Computed values

1. VTaRu2O8 (Imm2): PET-MAD-S 1.6 (machine-learned potential) cell volume per atom 11 A^3/atom
2. SbFeO3 (R3c): GAM (remark: not the ground state; doubtful) cell volume per atom 15 A^3/atom
3. In2NiAg (P3m1), external pressure of 8 GPa: PBEsol cell volume per atom 17 A^3/atom
4. Cs2KInCl4 (Cm): PBEsol cell volume per atom 37 A^3/atom
5. SnZnAg2S3Te (Cm): HSE06 E_form -0.4 eV/atom
6. PtV4 (Fmmm), external pressure of 12 GPa: r2SCAN+rVV10 near-Fermi-level density of states (DOS, window half-width ≈ 0.2 eV) 1.028 states/eV per atom
7. Pb2CaTe3 (Immm), uniaxially strained by +0.5% along [010]: PET-OMat-S (machine-learned potential) strain energy per atom 0.248 meV per atom, uniaxial stress σ (positive in tension) 0.450 GPa
8. In2CoNi2 (P3m1): LDA magnetization M 0.3 μ_B/atom
9. VLuPO (Pmma), ε_biax = +1% in the (100) plane: HSEsol cell volume per atom 17 A^3/atom
10. C6I6 (P21/c): LDA harmonic mean of the directional hole effective masses 2.736 mₑ
11. C10H8N2S2 (P21/c), at 2 GPa: GW (G0W0@r2SCAN) calculated bandgap 4.4 eV
12. NiMn4C2As (P-6m2): HSE06 (remark: doubtful) lowest zone-centre optic mode frequency (negative when imaginary) 65.47 cm-1
13. LaZrO2 (R-3m): PBEsol E_form -2.8 eV/atom
14. Mg2ZrTiO6 (R3), +3% biaxial strain in the (11-20) plane: HSEsol calculated bandgap 5.1 eV
15. MoNbS4 (R3m), +4.5% shear deformation between [11-20] and [1-100]: HSE06+D3(BJ) calculated bandgap 0.0 eV
16. TiZrO4 (I41md), external pressure of 6 GPa: HSE06 calculated bandgap 4.0 eV; vs measured: TiZrO4 (alloy, Pbcn) at ambient pressure: band gap 3.65 eV (diffuse reflectance at room temperature)